First-principles data

TlBa2FeO5 (Cmc21), (130) surface by r2SCAN+U → surface formation energy 0.82 J m-2
Cu<sub>2</sub>ZnSiSeS<sub>3</sub> (P1, No. 1) by HSE06 → calculated E<sub>gap</sub> 2.68 eV
BaPd (Cmcm) by r2SCAN, for the best-conducting or the mean polarisation (remark: above a zero of ε1 at 0.30 eV that is too damped to count) → lowest plasmon energy (best-conducting or mean polarization) 5.87 eV
VNi2P3 (Pnma) by r2SCAN, for the best-conducting or the mean polarisation (remark: above a zero of ε1 at 0.59 eV that is too damped to count) → lowest plasmon energy (best-conducting or mean polarization) 21.37 eV
LaCuSi (P6<sub>3</sub>/mmc, No. 194) by r2SCAN → G-modulus 48 GPa, Young's modulus 121 GPa
Pd<sub>3</sub>Se<sub>8</sub> (R-3, No. 148) by r2SCAN → G-modulus 12 GPa, Young's modulus 35 GPa
Y<sub>6</sub>FeSb<sub>2</sub> (P-62m, No. 189), (11-20) slab by r2SCAN+rVV10 → surface formation energy 1.09 J m-2
ScCu<sub>4</sub>In (F-43m, No. 216) by r2SCAN → E<sub>f</sub> -0.30 eV atom⁻¹
orthorhombic indium vanadate by r2SCAN → lattice contribution to the thermal conductivity at 300 K, maximized over direction (Boltzmann equation, r2SCAN functional) 14.90 W/(m·K), increase in κ<sub>L</sub> from natural abundance to isotopically pure at 300 K in r2SCAN 0.13 %
Ba<sub>4</sub>Ag<sub>3</sub>Mn<sub>2</sub>O<sub>4</sub>S<sub>4</sub> (Ibam, No. 72), (001) slab by r2SCAN → VBM depth below vacuum 5.44 eV
Rb2TiTeO6 (Fm-3m) by HSE06 → calculated E<sub>gap</sub> 2.71 eV
Lu<sub>3</sub>Pt<sub>2</sub>Ga<sub>9</sub> (Imm2, No. 44) by r2SCAN → phonon-limited resistivity at 300 K along the most conductive direction (r2SCAN) 29.40 uOhm cm, resistivity ratio of the least conductive to the most conductive direction at the r2SCAN level 2.67, r2SCAN electron-phonon resistivity at 77 K in the Ziman approximation 10.18 uOhm cm, phonon-limited (1/ρ)(dρ/dT) at T = 300 K from r2SCAN 0.346 % per K, Drude relaxation time at 300 K 7.25 fs, plasma energy ħω_p (r2SCAN) 3.67 eV
pyrochlore lanthanum zirconate by HSE06 → lattice thermal conductivity κ<sub>a</sub> at 300 K (Boltzmann transport, HSE06 hybrid functional) 2.10 W/(m·K), lattice contribution to the thermal conductivity along b at 300 K (Boltzmann transport, HSE06 hybrid functional) 2.10 W/(m·K), κ<sub>L</sub> along c at 300 K (HSE06, phonon BTE) 2.10 W/(m·K), Λ<sub>50</sub> at 300 K (phonon BTE, HSE06) 23.5 nm, Tr(κ<sub>L</sub>)/3 of the isotope-pure crystal at 300 K from the phonon Boltzmann equation with HSE06 2.10 W/(m·K), four-phonon scattering fraction for heat-carrying phonons at 300 K (BTE, HSE06) 16.3 % [measured: thermal conductivity 1.5 W/(m K), thermal conductivity 1.55 W/(m K) (pyrochlore, approximate, at elevated temperature up to about 800 C)]
Cd<sub>2</sub>ZnSe<sub>3</sub> (Cc, No. 9), temperature: 300, grain: 20 by Boltzmann equation in r2SCAN → average lattice thermal conductivity at 300 K from the Boltzmann transport equation with r2SCAN 4.56 W/(m·K), lattice thermal conductivity along the least conductive direction at 300 K (BTE, r2SCAN) 4.33 W/(m·K), r2SCAN Boltzmann-transport lattice thermal conductivity anisotropy (highest/lowest direction) at 300 K 1.14, average relative linewidth ⟨Γ/ω⟩ at 300 K from the r2SCAN phonon Boltzmann equation 2.24 %, ratio of coherence conductivity κ<sub>c</sub> to total lattice thermal conductivity κ<sub>L</sub> at 300 K (BTE with the r2SCAN functional) 3.08 %, r²SCAN κ<sub>l</sub>,avg at T = 300 K and grain size d = 20 nm 1.2 W/(m·K) [measured: Cd2ZnSe3 (alloy, P63mc): thermal conductivity 2.449 W/(m K) (295 K, photopyroelectric diffusivity and effusivity)]
K<sub>2</sub>Zn<sub>6</sub>O<sub>7</sub> (P4<sub>2</sub>/mnm, No. 136) by r2SCAN → mass density 4.96 g/cm³, signed distance to the hull of all other phases (positive above) 6 meV atom⁻¹, cohesive energy per atom 3.61 eV atom⁻¹
BaRhSn<sub>4</sub> (Pmma, No. 51), (101) slab by r2SCAN → surface formation energy 0.33 J m-2